Computed values

TiRuGa (space group No. 189); HSE06; volume 14.5 A^3/atom
Ca2SnGeP4 (space group I-4); HSE06; volume 25.0 A^3/atom
Pd4Ag3Au (space group No. 166); r2SCAN; volume 16.0 A^3/atom
CrB-type VB; vdW-DF3-opt2; volume 9.0 A^3/atom [experiment: volume = 9.16 Å³/atom (295 K, diffraction)]
HfVC (space group No. 31); optB86b-vdW; volume 13.4 A^3/atom
PtSiS (space group No. 29); r2SCAN; volume 16.3 A^3/atom
MgIr2Sn2 (space group P-3m1), +0.75% biaxial strain in the (11-20) plane; HISS+SOC; volume 18.5 A^3/atom
K2SnSe3 (space group P-1); r2SCAN; volume 33.9 A^3/atom
LaZr2Ir2 (space group I4/mmm), at 3 GPa; HSE06; volume 22.2 A^3/atom
fluorite CaF2, +1% equibiaxial strain in (110); N12; volume 13.3 A^3/atom [experiment: unstrained CaF2 (Fm-3m): volume = 13.59 Å³/atom (diffraction)]
NiCu3In2 (space group No. 164), +2.4% equibiaxial strain in (10-10); PBEsol; volume 14.4 A^3/atom
Al2PSb (space group No. 122); PET-MAD-S 1.6 (machine-learned potential); volume 24.6 A^3/atom
PtAl7 (space group No. 225); EAM (force field); volume 15.7 A^3/atom
ScLaYAg (space group No. 99); optPBE-vdW; volume 27.3 A^3/atom
A15 V3Au, -1.6% equibiaxial strain in (110); r2SCAN+SOC; volume 13.9 A^3/atom [experiment: unstrained V3Au (Pm-3m): volume = 15.57 Å³/atom (diffraction)]
RbTaF6 (space group No. 225); PET-OMat-S (machine-learned potential); volume 26.8 A^3/atom